Calculations on Ni5Al (No. 123) with LDA yield an E_form of -0.20 eV atom⁻¹.
With WC, we obtain for CrRePt6 (P4/mmm) (remark: doubtful: it includes the strain energy of another functional's geometry) an E_form of -0.11 eV atom⁻¹.
Calculations on UAuCu4 (F-43m) (+0.8% uniaxial strain along [001]) with r2SCAN (remark: not the ground state; doubtful) yield an E(ε) − E(0) of -27.40 meV per atom and an axial stress under uniaxial loading (tensile positive) of 0.997 GPa.
With DD-RSH-CAM, we obtain for ordered Sr0.5Ca0.5Bi2O4 (No. 8) a lowest photon energy hν with α ≥ 10 μm⁻¹ of 4.864 eV, a R(589 nm) of 12.92 %, a n(589 nm) of 2.122, an extinction coefficient at 589 nm of 0.000, a n(193 nm) of 2.432 and an extinction coefficient at 193 nm of 1.099.
With DSH, we obtain for InBiSe2 (No. 160) (under uniaxial strain of +1.5% in the [1-100] direction, other dimensions fixed) (remark: doubtful: the k-points may have missed a band edge, or a crossing of bands) a calculated Eg (direct) of 0.649 eV.
Calculations on ordered Ge0.4Sn0.6S1.2Se0.8 (No. 156) with r2SCAN+D3(BJ) yield an E_form of -0.39 eV atom⁻¹.
Calculations on V6WFe (Amm2) with SG4 yield a density of states within about 0.2 eV of the Fermi energy of 1.100 states/eV per atom.
Calculations on Ir4CoAl5 (No. 123) ((001) plane strained biaxially by +1.2%) with r2SCAN yield a magnetic moment of 0.05 μ_B/atom.
Calculations on Ti2SnPtS8 (No. 156) ((0001) plane strained biaxially by -2.4%, remaining dimensions unchanged) with r2SCAN+rVV10 yield an average nearest-neighbor distance ⟨dNN⟩ of 2.430 Å, a shortest Pt–X distance (X in the first shell) of 2.365 Å and a largest Pt–ligand distance in the first coordination shell of 2.367 Å.
Calculations on Ta2Se (No. 129) ((001) plane strained biaxially by -1%) with LDA yield a calculated electronic band gap of 0.00 eV. Measurements on unstrained Ta2Se (P4/nmm) find a band gap of 0 eV (a metal, no gap).
With r2SCAN, we obtain for MoFeIr2 (Pmmm) (remark: not the ground state) a density of states within about 0.2 eV of the Fermi energy of 0.643 states/eV per atom, a mean Fermi velocity ⟨vF⟩ of 4.849 10⁵ m/s, an electron spin polarization in an energy window around EF of -22.62 %, a GH of 151.0 GPa, an E_Hill of 385.7 GPa and a maximum site-projected spin moment of 3.041 Bohr magnetons.
Calculations on HfCo4Zn2Ge (No. 123) (lattice fixed to that of HfRu4Zn2Ge) with vdW-DF2 yield a density of states within about 0.2 eV of the Fermi energy of 0.683 states/eV per atom, an electron spin polarization in an energy window around EF of 24.68 % and a maximum site-projected spin moment of 0.347 Bohr magnetons.
With HSE06+BSE, we obtain for Cs3InF4 (No. 160) a binding energy Eb of the lowest-energy direct exciton of 1.214 eV, an energy of the lowest optically active exciton of 3.309 eV and a real part of the complex refractive index at 589 nm with excitonic effects of 1.924.
With r2SCAN, we obtain for W2Nb3Ni (No. 47) (lattice fixed to that of W2Mo3Ni) an average nearest-neighbor distance ⟨dNN⟩ of 2.565 Å and a mean distance d_avg of the 12 nearest atoms from the Nb site of 2.834 Å.
Calculations on LaNi3PtGa6 (No. 38) with r2SCAN yield a length of lattice vector a of 3.989 Å, a unit-cell parameter b of 7.047 Å, a lattice parameter c of 12.18 Å, a calculated density of 9.007 g/cm³ and an average nearest-neighbor distance ⟨dNN⟩ of 2.518 Å.
With PBEsol, we obtain for Sc2In2C (R-3m) an E_form of -0.48 eV atom⁻¹.
With HSE06, we obtain for ZnInAsSe (No. 160) ((0001) plane strained biaxially by +3%) a calculated electronic band gap of 0.98 eV.
With LDA, we obtain for double perovskite Sr2AlSbO6 (remark: doubtful: it includes the strain energy of another functional's geometry) an E_form of -2.90 eV atom⁻¹.
Calculations on VOCl2 (No. 12) (lattice fixed to that of NbOCl2) with LDA yield a density of states within about 0.4 eV of the Fermi energy of 0.446 states/eV per atom, an electron spin polarization in an energy window around EF of 84.43 % and a maximum site-projected spin moment of 1.054 Bohr magnetons.
Calculations on Zr2W3TiC6 (No. 99) with r2SCAN yield a calculated density of 10.59 g/cm³, an average nearest-neighbor distance ⟨dNN⟩ of 2.181 Å, a length of lattice vector a of 3.165 Å, a lattice parameter c of 13.37 Å and a mean distance d_avg of the 6 nearest atoms from the Zr site of 2.251 Å.
Calculations on FePdAs (P4/nmm) with r2SCAN yield a calculated electronic band gap of 0.00 eV.
Calculations on ordered Cd0.25Hg0.75S (No. 160) (under uniaxial strain of +1.2% in the [11-20] direction) with Stillinger-Weber (force field) yield an atomic volume of 25.2 Å³ per atom.
Calculations on Zr2TiCo3Cu6 (Fmmm) (+1.6% biaxial strain in the (001) plane, other dimensions held) with PBEsol yield a density of states within about 0.4 eV of the Fermi energy of 0.396 states/eV per atom, an E(ε) − E(0) of 7.401 meV per atom and a mean in-plane stress (negative in compression) of 5.546 GPa.
Calculations on CaO2 (Pa-3) with HSE12s yield a calculated electronic band gap of 6.24 eV.
Calculations on rosiaite-type PbSb2O6 ((0001) plane strained biaxially by -3%) with r2SCAN yield a CBM effective mass of 0.38 m₀.
Calculations on Ti2MnPt2CuMg2 (No. 115) with r2SCAN yield a wavenumber of the lowest-lying optical phonon at the Brillouin zone centre (negative if imaginary) of 87.89 cm⁻¹.
Calculations on Ni7Au2 (No. 162) with PBEsol+DMFT yield a calculated electronic band gap of 0.00 eV.
Calculations on UAsTe (No. 139) with SevenNet-l3i5 (machine-learned potential) (remark: without LO-TO splitting) yield an ω_max(Γ) of 178 cm⁻¹.
With N12, we obtain for Pd9AlSn2 (No. 123) a density of states within about 0.4 eV of the Fermi energy of 0.602 states/eV per atom.
With r2SCAN, we obtain for NbNi5 (No. 216) a length of lattice vector a of 6.528 Å, a calculated density of 9.226 g/cm³, an average nearest-neighbor distance ⟨dNN⟩ of 2.433 Å, a shortest Nb–X distance (X in the first shell) of 2.707 Å and a largest Nb–ligand distance in the first coordination shell of 2.827 Å.
With WC, we obtain for LaZnIn (P63mc) a density of states within about 0.2 eV of the Fermi energy of 0.177 states/eV per atom.
With rev-vdW-DF2, we obtain for O (No. 12) (remark: doubtful) a CBM effective mass of 1.51 m₀.